DFT results

## Al3PAs2 in I-4m2
GW (G₀W₀@PBE) results
theoretical band gap: 2.09 eV

## TaWMoP3 in Cm
PBE results
theoretical band gap: 0.00 eV

## ordered Cd0.5Hg0.5Se in C2
PBE results
theoretical band gap: 0.38 eV

## Ti2Sn in P63/mmc, under 2.5 GPa pressure
PBEsol results
theoretical band gap: 0.00 eV

## BaPbZr2O6 in Pmm2
PBEsol results
theoretical band gap: 3.32 eV

## monoclinic zirconia in P21/c, under 7.5 GPa pressure
GW (G₀W₀@PBEsol) results
theoretical band gap: 5.62 eV
experiment: ZrO2 (P21/c) at ambient pressure: band gap 5.5 eV

## RuRh2CoAl4 in P4mm, -2.25% biaxial strain parallel to (001), zero out-of-plane strain
PBE results
theoretical band gap: 0.00 eV

## ordered Sc0.25In0.25Al0.5N in P3m1, -2.25% biaxial strain parallel to (11-20), zero out-of-plane strain
HSE06 results
theoretical band gap: 2.87 eV